Computed values

formula & space group & case & observed & method & remark & result \\
\hline
Ta2C & - & (10-10) film, about 8 Å thick & - & DFT (r2SCAN) & - & vacuum work function 3.73 eV \\
SrBiO₂Br & No. 63 & - & a = 5.768, b = 12.825, c = 5.646 Å (diffraction, on the paper's own axes) & DFT (PBE) & - & a-axis lattice constant 5.847 angstrom; b lattice parameter 13.17 angstrom; lattice parameter c 5.730 angstrom; density 6.148 g/cm3; mean nearest-neighbour distance 2.523 angstrom; shortest interatomic contact 2.229 angstrom \\
Tl₃NSeS₂ & No. 8 & - & - & DFT-LDA & - & volume per atom 22.3 Å³ per atom \\
MnP-type platinum monogermanide (010) & No. 62 & slab thickness = 3.7 Å & - & DFT (PBEsol) & - & E_surf 0.96 J/m2 \\
ordered In₀.₇₅Ga₀.₂₅Se₀.₇₅S₀.₂₅ & No. 6 & two-dimensional (2D) nanosheet, thickness 1 layer & - & HSE06@PBE & - & calculated Eg^dir 2.480 eV \\
antimony(III) telluride & No. 62 & two-dimensional (2D) nanosheet, thickness 1 layer & - & HSE06@PBE & - & ionisation energy 5.03 eV \\
strontium telluride & - & slab model of the (001) surface, thickness of about 13 Å, with substitution of the outermost Sr by Ba & - & HSE06@PBE & - & ionisation energy 4.49 eV \\
Sb4Se3Te3 & P2/m & - & - & r2SCAN+rVV10 & - & volume per atom 30.1 Å³ per atom \\
alpha-Zr & P63/mmc & (11-20) surface, 6.4 Å film & Zr (P63/mmc): work function = 4.21 eV (polycrystal, thermionic) & DFT-LDA & doubtful: the cells may differ in a second way, such as a distortion that only some of them made, so their differences needn't come from the stated change & vacuum work function 3.54 eV \\
hcp cobalt (101̄0) & No. 194 & slab thickness = 12.8 Å & - & RPBE & - & density of states within about 0.2 eV of the Fermi energy 0.878 states/eV per atom; spin polarization ratio near the Fermi energy -65.85 %; maximum spin magnetic moment on a single atom 1.788 μ_B \\
ordered Mg₀.₂Cd₀.₂Zn₀.₆O & No. 160 & P-on-O substitution (next to 1 Cd and 3 Zn), 5% P doping & - & DFT (PBE) & - & calculated highest occupied to lowest unoccupied eigenvalue gap 0.000 eV \\
ordered GaP₀.₇₅As₀.₂₅ & No. 38 & - & GaP0.75As0.25 (alloy, F-43m): band gap = 2.12 eV (300 K, indirect, single-crystal epitaxial film, optical measurement) & r2SCAN+D3(BJ) & - & calculated widest DOS gap near the Fermi level EF 1.587 eV; calculated highest occupied to lowest unoccupied eigenvalue gap 1.587 eV \\
Mn & Fm-3m & (311) surface, 13.6 Å film & Mn (I-43m): work function = 3.76 eV (photoelectric) & DFT (PBE) & doubtful & vacuum work function 4.50 eV \\
B19 MoIr & Pmma & (110) surface, 10.6 Å film & - & DFT (PBEsol) & - & vacuum work function 4.64 eV \\
ordered Ga₀.₈Al₀.₂Sb₀.₂As₀.₈ & No. 8 & - & - & DFT (r2SCAN) & - & CBM effective mass 0.06 m0 \\
germanium monosulfide & No. 160 & two-dimensional (2D) nanosheet, 3L & GeS (Pnma): electron affinity = 4.11 eV (photoemission ionisation energy minus band gap) & rev-vdW-DF2 & doubtful & electron affinity 5.78 eV \\